Calculated properties

Task: estimate the HSE06 hybrid DFT result for Zn2SSe in Pmm2.
Answer: calculated bandgap 2.77 eV

Experiment gives Ba2IrO4 (I4/mmm) a band gap of 0.11 eV (film, 295 K, optical absorption edge).
Q: What does HSE06 hybrid DFT give for Ba2IrO4 in I4/mmm (biaxial ε∥ = -1%, (110) plane)?
A: The calculated bandgap is 0.00 eV.

Q: What does HSE06 hybrid DFT give for BaMgPd2Zn2 in P-3m1 (ε_biax = +1% in the (11-20) plane, all other strains zero)?
A: The calculated bandgap is 0.00 eV.

Q: What does HSE03 give for TiAs (titanium monoarsenide) in P63/mmc (at 2.5 GPa)?
A: The calculated bandgap is 0.00 eV.

When AgGaS2 (I-42d) is measured, the band gap is 2.64 eV (chalcopyrite).
Task: estimate the GLLB-SC result for tetragonal silver gallium disulfide.
Answer: calculated bandgap 2.31 eV

Q: What does r²SCAN+rVV10 give for Sn2PtS4Se2 in P3m1?
A: The calculated bandgap is 0.59 eV.

Q: What does DFT (PBEsol) give for AgCd2GaTe4 in I-42m?
A: The calculated bandgap is 0.45 eV.

Task: estimate the HSE06 hybrid DFT result for SrMg2PtCd in I4mm.
Answer: calculated bandgap 0.00 eV

Task: estimate the TASK result for CsSnH in Ama2.
Answer: calculated bandgap 1.42 eV

Q: What does HSE12 give for CoPt2Ni in P2/m (ε_biax = +2.4% in the (001) plane, all other strains zero)?
A: The calculated bandgap is 0.00 eV.

In the lab, unstrained AgAlO2 (Pna21) shows a band gap of 2.95 eV (powder).
Q: What does vdW-DF-C09 give for β-silver aluminium oxide (under uniaxial strain of +3% in the [001] direction)?
A: The calculated bandgap is 0.82 eV.

Task: estimate the HSE06 hybrid DFT result for chalcopyrite beryllium silicon nitride (at 5 GPa).
Answer: calculated bandgap 4.89 eV